Q: What does r2SCAN+U give for WMnCa2O6 (P2_1/c, #14)?
A: The largest atomic magnetic moment is 4.20 Bohr magnetons, the net magnetization is 0.00 T and the energy gain of the FM state over the most stable alternative spin configuration is -7 meV per magnetic atom.
In the lab, it shows an ordered moment of 4.91 μB (for Mn, 1.9 K, neutron powder diffraction).

Q: What does r2SCAN meta-GGA give for Laves phase U2Fe3Ge (P63/mmc)?
A: The largest atomic magnetic moment is 2.33 Bohr magnetons, the net magnetization is 0.25 T and the magnitude of the spin polarisation P at the Fermi energy is 44 %.
Measurements on it find a net moment of 0.15 μB/atom (roughly, at 10 K, by magnetisation measurements, on a single crystal).

Q: What does r2SCAN meta-GGA give for GaPtU (P-62m, #189)?
A: The largest atomic magnetic moment is 2.24 Bohr magnetons, the net magnetization is 0.00 T, the magnitude of the spin polarisation P at the Fermi energy is 0.00 % and the energy gain of the FM state over the most stable alternative spin configuration is -33 meV per magnetic atom.
Experimentally, it has a saturation moment per atom of 0.4 μB (Fe2P type, polycrystal, 4.2 K, spontaneous moment).

Q: What does r2SCAN+rVV10 give for Y4CuTe (Pnma) (remark: the magnetic order is undecided)?
A: The largest atomic magnetic moment is 0.20 Bohr magnetons, the net magnetization is 0.11 T, the magnitude of the spin polarisation P at the Fermi energy is 22 % and the energy gain of the FM state over the most stable alternative spin configuration is 1 meV per magnetic atom.

Q: What does DFT (PBEsol) give for CeB2C2 (P4/mbm, #127) (remark: the magnetic order is undecided)?
A: The largest atomic magnetic moment is 0.32 Bohr magnetons, the net magnetization is 0.09 T, the magnitude of the spin polarisation P at the Fermi energy is 49 % and the energy gain of the FM state over the most stable alternative spin configuration is 1 meV per magnetic atom.
In the lab, it shows an ordered moment of 1.5 μB (for Ce, 4.7 K, neutron powder diffraction).

Task: estimate the r2SCAN meta-GGA result for CoGe (Pm-3m).
Answer: largest atomic magnetic moment 1.00 Bohr magnetons, net magnetization 0.44 T, magnitude of the spin polarisation P at the Fermi energy 31 % and energy gain of the FM state over the most stable alternative spin configuration 78.7 meV per magnetic atom

Q: What does r2SCAN meta-GGA give for Co4Pd5 (I4/mmm)?
A: The largest atomic magnetic moment is 2.17 Bohr magnetons, the net magnetization is 0.93 T, the magnitude of the spin polarisation P at the Fermi energy is 53 % and the energy gain of the FM state over the most stable alternative spin configuration is 34 meV per magnetic atom.

Q: What does r2SCAN meta-GGA give for ScCrTeO6 (P-31c)?
A: The largest atomic magnetic moment is 2.38 Bohr magnetons, the net magnetization is 0.00 T and the energy gain of the FM state over the most stable alternative spin configuration is -9 meV per magnetic atom.

Task: estimate the r2SCAN meta-GGA result for CrZr5Sb2 (I4/mcm, #140).
Answer: largest atomic magnetic moment 2.83 Bohr magnetons, net magnetization 0.00 T, magnitude of the spin polarisation P at the Fermi energy 0.00 % and energy gain of the FM state over the most stable alternative spin configuration -78 meV per magnetic atom

Task: estimate the r2SCAN meta-GGA result for Co2Fe2Ge (R-3m, #166).
Answer: largest atomic magnetic moment 2.85 Bohr magnetons, net magnetization 1.73 T, magnitude of the spin polarisation P at the Fermi energy 25 % and energy gain of the FM state over the most stable alternative spin configuration 134 meV per magnetic atom

Task: estimate the r2SCAN meta-GGA result for PuScO4 (P2/c, #13).
Answer: largest atomic magnetic moment 2.85 Bohr magnetons, net magnetization 0.51 T and energy gain of the FM state over the most stable alternative spin configuration 1 meV per magnetic atom

Q: What does r2SCAN meta-GGA give for Rh3UB (Pm-3m, #221)?
A: The largest atomic magnetic moment is 2.08 Bohr magnetons, the net magnetization is 0.33 T, the magnitude of the spin polarisation P at the Fermi energy is 94 % and the energy gain of the FM state over the most stable alternative spin configuration is 50 meV per magnetic atom.

Q: What does r2SCAN+U give for SnCo7Sr16Te8O48 (P-1, #2) (remark: the magnetic order is undecided)?
A: The largest atomic magnetic moment is 2.62 Bohr magnetons, the net magnetization is 0.03 T and the energy gain of the FM state over the most stable alternative spin configuration is -12 meV per magnetic atom.

Task: estimate the r2SCAN meta-GGA result for Cu4Ti3 (I4/mmm, #139) (remark: the magnetic order is undecided).
Answer: largest atomic magnetic moment 0.38 Bohr magnetons, net magnetization 0.00 T, magnitude of the spin polarisation P at the Fermi energy 0.00 % and energy gain of the FM state over the most stable alternative spin configuration -2 meV per magnetic atom
In the lab, Cu4Ti3 (I4/mmm) shows an ordered moment of 0.17 μB (single crystal, for Ti, 5 K, single-crystal neutron diffraction).

Q: What does r2SCANh give for Cr11TaSi24 (F222, #22)?
A: The largest atomic magnetic moment is 0.36 Bohr magnetons and the net magnetization is 0.03 T.

Task: estimate the r2SCAN meta-GGA result for LaGe (Pnma) (remark: the magnetic order is undecided).
Answer: largest atomic magnetic moment 0.07 Bohr magnetons, net magnetization 0.00 T, magnitude of the spin polarisation P at the Fermi energy 0.00 % and energy gain of the FM state over the most stable alternative spin configuration -3 meV per magnetic atom

Q: What does r2SCAN meta-GGA give for Ta3CrS6 (P6_322, #182)?
A: The largest atomic magnetic moment is 2.89 Bohr magnetons, the net magnetization is 0.20 T, the magnitude of the spin polarisation P at the Fermi energy is 87 % and the energy gain of the FM state over the most stable alternative spin configuration is 22 meV per magnetic atom.
As measured, it has a saturation moment per atom of 0.282 μB (single crystal, 2 K, M(H) magnetometry).

Q: What does r2SCAN meta-GGA give for MnAg20Au15 (Pmm2) (remark: the magnetic order is undecided)?
A: The largest atomic magnetic moment is 4.35 Bohr magnetons, the net magnetization is 0.00 T, the magnitude of the spin polarisation P at the Fermi energy is 0.00 % and the energy gain of the FM state over the most stable alternative spin configuration is -3 meV per magnetic atom.

Task: estimate the r2SCAN+U result for II-Nb2Ni4O9.
Answer: largest atomic magnetic moment 1.67 Bohr magnetons, net magnetization 0.00 T and energy gain of the FM state over the most stable alternative spin configuration -15 meV per magnetic atom

Q: What does r2SCAN meta-GGA give for TcZr7O16 (P1, #1)?
A: The largest atomic magnetic moment is 1.70 Bohr magnetons, the net magnetization is 0.00 T and the energy gain of the FM state over the most stable alternative spin configuration is -2 meV per magnetic atom.

Q: What does r2SCAN meta-GGA give for MnCo3Ge2 (P-3m1)?
A: The largest atomic magnetic moment is 3.34 Bohr magnetons, the net magnetization is 1.03 T, the magnitude of the spin polarisation P at the Fermi energy is 48 % and the energy gain of the FM state over the most stable alternative spin configuration is 17 meV per magnetic atom.

Q: What does r2SCAN meta-GGA give for IrGaO4 (Cmmm, #65)?
A: The largest atomic magnetic moment is 0.70 Bohr magnetons, the net magnetization is 0.00 T, the magnitude of the spin polarisation P at the Fermi energy is 0.00 % and the energy gain of the FM state over the most stable alternative spin configuration is -68 meV per magnetic atom.

Task: estimate the r2SCAN meta-GGA result for SnHf8Cr8Ag7S32 (Fmm2, #42) (remark: the magnetic order is undecided).
Answer: largest atomic magnetic moment 2.89 Bohr magnetons, net magnetization 0.25 T, magnitude of the spin polarisation P at the Fermi energy 75 % and energy gain of the FM state over the most stable alternative spin configuration 3 meV per magnetic atom

Task: estimate the r2SCAN meta-GGA result for ZnPd4 (R-3m, #166) (remark: the magnetic order is undecided).
Answer: largest atomic magnetic moment 0.29 Bohr magnetons, net magnetization 0.00 T, magnitude of the spin polarisation P at the Fermi energy 0.00 % and energy gain of the FM state over the most stable alternative spin configuration 0.0 meV per magnetic atom

Task: estimate the r2SCAN+rVV10 result for Au8FeCs8I16Br7 (P1, #1).
Answer: largest atomic magnetic moment 3.37 Bohr magnetons, net magnetization 0.03 T, magnitude of the spin polarisation P at the Fermi energy 5 % and energy gain of the FM state over the most stable alternative spin configuration 11 meV per magnetic atom

Q: What does r2SCAN meta-GGA give for Mn3Ru13 (Amm2)?
A: The largest atomic magnetic moment is 3.43 Bohr magnetons, the net magnetization is 0.08 T, the magnitude of the spin polarisation P at the Fermi energy is 0.00 % and the energy gain of the FM state over the most stable alternative spin configuration is -138 meV per magnetic atom.

Task: estimate the r2SCANh result for orthorhombic calcium manganite.
Answer: largest atomic magnetic moment 2.49 Bohr magnetons, net magnetization 0.00 T and energy gain of the FM state over the most stable alternative spin configuration -35 meV per magnetic atom
In experiments on it, the ordered moment is 2.75 μB (orthorhombic perovskite, for Mn).

Q: What does r2SCAN meta-GGA give for In8Sc7AuF48 (R-3, #148) (remark: the magnetic order is undecided)?
A: The largest atomic magnetic moment is 1.06 Bohr magnetons, the net magnetization is 0.02 T and the energy gain of the FM state over the most stable alternative spin configuration is 0.0 meV per magnetic atom.

Task: estimate the r2SCAN+U result for Mg2V4O9 (Cc).
Answer: largest atomic magnetic moment 1.42 Bohr magnetons, net magnetization 0.47 T and energy gain of the FM state over the most stable alternative spin configuration 17 meV per magnetic atom

Q: What does r2SCAN+rVV10 give for Sr2F5 (Ibam, #72) (remark: the magnetic order is undecided)?
A: The largest atomic magnetic moment is 0.36 Bohr magnetons, the net magnetization is 0.12 T, the magnitude of the spin polarisation P at the Fermi energy is 100 % and the energy gain of the FM state over the most stable alternative spin configuration is 0.0 meV per magnetic atom.

Q: What does HSE06 hybrid DFT give for Ca2RuO4 (dicalcium ruthenate) (Pbca, #61)?
A: The largest atomic magnetic moment is 1.14 Bohr magnetons, the net magnetization is 0.00 T and the energy gain of the FM state over the most stable alternative spin configuration is -12 meV per magnetic atom.
Measurements on it find an ordered moment of 1.3 μB (S-Pbca (insulating), for Ru, neutron powder diffraction).

Q: What does r2SCAN meta-GGA give for tulameenite (CuPt2Fe)?
A: The largest atomic magnetic moment is 3.50 Bohr magnetons, the net magnetization is 0.00 T, the magnitude of the spin polarisation P at the Fermi energy is 0.00 % and the energy gain of the FM state over the most stable alternative spin configuration is -141 meV per magnetic atom.